Simulation summary

SnGa4Ba (space group P3m1, no. 156), (11-20) facet, 9.5 Å thick / PBEsol / E_surf 0.62 J m-2
hexagonal zinc sulfide, (10-10) facet, 6.6 Å thick / optB86b-vdW / electron affinity χ 3.75 eV; vs expt.: ZnS (phase not stated): electron affinity = 3.9 eV (300 K)
Ni4CoSi10 (space group C2/m, no. 12), (100) facet, 11.0 Å thick / MACE-MPA-0 (machine-learned potential) / E_surf 1.42 J m-2
VMoB4 (space group Pmmm), neutral B vacancy (site 2 of 2), 24-atom cell, from the pure elements / LDA (remark: doubtful: it includes the strain energy of another functional's geometry) / E_form -0.17 eV
Al3P2As (space group Pmn21, no. 31), (100) facet, 9.9 Å thick / RPBE / ionisation energy 5.53 eV
MgSiN2 (space group P3m1) / PET-OMAD-S (machine-learned potential) / cell volume per atom 10.9 Å3/atom
HfSTe (space group P63mc, no. 186), ultrathin sheet, thickness 1 layer / PBE (remark: doubtful: it includes the strain energy of another functional's geometry) / E_f -1.05 eV per atom
HfTa2O6 (space group P-3m1), (10-10) surface, 6.3 Å film / SevenNet-0 (machine-learned potential) / E_surf 0.65 J m-2
Cd3SSeTe (space group Imm2, no. 44) / PBE / calculated minimum vertical band gap 0.444 eV
Al4PAs3 (space group Amm2, no. 38), neutral hydrogen at an interstitial site (H_i), 32-atom supercell / PBE / maximum atomic displacement in the host lattice 0.494 Å
Mn2LaSi2 (space group I4/mmm, no. 139) / PBE / cell volume per atom 17.1 Å3/atom; vs expt.: volume = 17.96 Å³/atom (diffraction)
FeNi (space group R-3m, no. 166), neutral iron antisite on the nickel site (FeNi), in the nickel-rich limit, using a cell of 32 atoms / r2SCAN (remark: doubtful: it includes the strain energy of another functional's geometry) / E_form 0.02 eV
Al2GeSiO7 (space group Cm, no. 8), (010) facet, 7.8 Å thick / LDA / ionisation energy 7.64 eV
MoRe3O12 (space group P4/mmm, no. 123) / PBEsol / calculated energy gap 0.00 eV
rhenium nitride tetrachloride (space group I4, no. 79), neutral rhenium-site vacancy (VRe), 24-atom supercell, elemental reference states / PBE (remark: doubtful: it includes the strain energy of another functional's geometry) / E_form 5.38 eV
barium disulfide (space group C2/c, no. 15), (010) facet, 4.8 Å thick / HSE06@PBE / ionisation energy 5.88 eV